DFT results

Q: What does r2SCAN+rVV10 give for orthorhombic Ge1 La2 Sb1 (Cmcm, No. 63)?
A: The compression modulus is 59 GPa.

Task: estimate the DFT (r2SCAN) result for cubic Cu7 O12 Y1 (Im-3, No. 204).
Answer: electron band mass 1.60 mₑ

Q: What does DFT (r2SCAN) give for hexagonal Al1 Ga2 Ti6 (P-62m, No. 189)?
A: The zz component of the Ga electric-field-gradient tensor in its principal axis system is 10.4 ×10²¹ V/m², the quadrupole asymmetry parameter for gallium is 0.00, the size of the Ga NMR quadrupolar coupling C<sub>Q</sub> is 43.2 MHz, the highest ν<sub>NQR</sub>(Ga) is 21.6 MHz, the zz component of the Al electric-field-gradient tensor in its principal axis system is 2.18 ×10²¹ V/m² and the quadrupole asymmetry parameter for aluminum is 0.00.

Q: What does DFT (r2SCAN) give for orthorhombic Ga1 In1 Mg1 S4 (Imma, No. 74)?
A: The number of electrons in occupied 3p states per S atom is 4.9 and the centre of gravity of the occupied S 3p states with respect to the top of the valence band is -2.06 eV.

Task: estimate the DFT (r2SCAN) result for monoclinic N3 Ni1 Zr6 (P2<sub>1</sub>/m, No. 11).
Answer: zz component of the Ni electric-field-gradient tensor in its principal axis system 5.54 ×10²¹ V/m², quadrupole asymmetry parameter for nickel 0.28, size of the Ni NMR quadrupolar coupling C<sub>Q</sub> 21.7 MHz and highest ν<sub>NQR</sub>(Ni) 11.0 MHz

Task: estimate the r2SCAN+rVV10 result for orthorhombic S8 Ta1 V1 W2 (Pmm2, No. 25).
Answer: V spin moment magnitude (with SOC) 0.64 Bohr magnetons

Q: What does DFT (r2SCAN) give for monoclinic Cr2 Pd1 Pt6 (C2/m, No. 12)?
A: The computed band gap including spin-orbit coupling is 0.00 eV.

Task: estimate the r2SCAN+U+rVV10 result for trigonal Br6 Co1 Hf1 (P-31c, No. 163).
Answer: mean local plus induced spin moment per Co atom 3 Bohr magnetons

Q: What does r2SCAN+rVV10 give for orthorhombic indium dibromide (Pnna, No. 52)?
A: The shear modulus of elasticity is 5.7 GPa, the elastic modulus (E) is 15.2 GPa, the Poisson ratio (ν) is 0.34, the theoretical density is 4.40 g/cm^3, the bulk modulus is 15.4 GPa and the Ranganathan–Ostoja-Starzewski anisotropy index is 0.70.
As measured, it has a density of 4.22 g/cm³.

Q: What does DFT (r2SCAN) give for monoclinic Eu1 Mg1 O6 Si2 (C2/c, No. 15)?
A: The electron effective mass m<sub>e</sub>* at 12° to [10−1] is 0.40 mₑ and the conduction-band effective mass normal to that direction is 0.45 mₑ.

Q: What does DFT (r2SCAN) give for tetragonal Ir1 Mn1 P2 Sr1 (I-4m2, No. 119)?
A: The Mn spin moment magnitude (with SOC) is 2.99 Bohr magnetons.

Task: estimate the DFT (r2SCAN) result for the Mössbauer hyperfine parameters of 119Sn in monoclinic Ba1 Rh1 Sn1 (C2/m, No. 12).
Answer: isomer shift at Sn nuclei (CaSnO<sub>3</sub> or SnO<sub>2</sub> standard) 1.92 mm/s, Sn quadrupole splitting -1.78 mm/s, zz component of the Sn electric-field-gradient tensor in its principal axis system 19.0 ×10²¹ V/m² and quadrupole asymmetry parameter for tin 0.91

Q: What does DFT (r2SCAN) give for LaPO4 (P6222)?
A: The volume per atom is 16 Å^3/atom.
Experimentally, LaPO4 (P21/c) has a volume of 12.66 Å³/atom (diffraction).

Task: estimate the r2SCAN+rVV10 result for tetragonal H1 P5 Sr8 (I-4, No. 82).
Answer: ΔE<sub>f</sub> -1.2 eV per atom

Q: What does hybrid DFT (HSE06) give for C30H28S2 (P-1)?
A: The computed smallest valence-to-conduction band separation at the same k-point is 3.45 eV and the computed band gap including spin-orbit coupling is 3.45 eV.

Q: What does DFT (r2SCAN) give for Ca2Ir4Ge3Si (P-4m2)?
A: The bare conduction-electron plasma energy E<sub>p</sub> is 4.12 eV, the minimum unscreened plasma energy over polarizations is 2.22 eV, the lowest plasmon frequency is 18.60 eV, the −ε<sub>1</sub>/ε<sub>2</sub> at 633 nm is 0.26, the α<sub>s</sub> (opaque sample) is 41 % and the T<sub>lum</sub> (film thickness 10 nm) is 31 %.